{"compound": "Ag1 Ba1 Ga1 Zn2", "space_group": "No. 44", "system": "at 1 GPa", "method": "HSEsol+SOC", "mean atomic volume [Å³ per atom]": 21.8}
{"compound": "rocksalt zinc telluride", "method": "r2SCAN", "mean atomic volume [Å³ per atom]": 23.5, "measured": "ZnTe (F-43m): volume 28.22 Å³/atom (diffraction)"}
{"compound": "NaLaTe2", "space_group": "R-3m", "method": "PET-MAD-S 1.6 (machine-learned potential)", "mean atomic volume [Å³ per atom]": 34.5}
{"compound": "Hf1 Mo1 S4", "space_group": "No. 6", "method": "HSE06+D3(BJ)", "mean atomic volume [Å³ per atom]": 18.4}
{"compound": "BaSeI", "space_group": "Immm", "method": "PBEsol+D3(BJ)", "mean atomic volume [Å³ per atom]": 37.2}
{"compound": "Sc2GaN3", "space_group": "I4/mmm", "system": "+2% biaxial strain in the (001) plane", "method": "r2SCAN", "mean atomic volume [Å³ per atom]": 11.1}
{"compound": "4H-tin disulfide", "system": "+4.5% biaxial strain in the (0001) plane", "method": "r2SCAN+D3(BJ)", "mean atomic volume [Å³ per atom]": 24.2}
{"compound": "L12 CrPt3", "space_group": "No. 221", "method": "SevenNet-l3i5 (machine-learned potential)", "mean atomic volume [Å³ per atom]": 15.1, "measured": "volume 14.52 Å³/atom (diffraction)"}
{"compound": "Ni1 Ta5", "space_group": "No. 10", "method": "SG4", "mean atomic volume [Å³ per atom]": 16.5}
{"compound": "Ba2 O6 Rh1 Ta1", "space_group": "No. 225", "method": "PBEsol", "mean atomic volume [Å³ per atom]": 13.0}
{"compound": "Cs1 H2 K1 O2", "space_group": "No. 1", "method": "SevenNet-0 (machine-learned potential)", "mean atomic volume [Å³ per atom]": 17.4}
{"compound": "φ-AgIn2", "system": "at 0.5 GPa", "method": "HISS", "mean atomic volume [Å³ per atom]": 22.2, "measured": "AgIn2 (I4/mcm) at ambient pressure: volume 22.17 Å³/atom (diffraction)"}
{"compound": "AgY4Ga3", "space_group": "P4/mmm", "method": "r2SCAN", "mean atomic volume [Å³ per atom]": 23.1}
{"compound": "As1 Bi1 Cu2 Sb2 Sn2", "space_group": "No. 5", "method": "HSE12s", "mean atomic volume [Å³ per atom]": 28.1}
{"compound": "Ir1 Nb1", "space_group": "No. 65", "method": "HSE06", "mean atomic volume [Å³ per atom]": 15.7, "measured": "Ir1 Nb1 (P4/mmm): volume 15.67 Å³/atom (diffraction)"}
{"compound": "FrAgCu2Se2", "space_group": "C2/m", "system": "-1% biaxial strain in the (010) plane", "method": "r2SCAN", "mean atomic volume [Å³ per atom]": 31.8}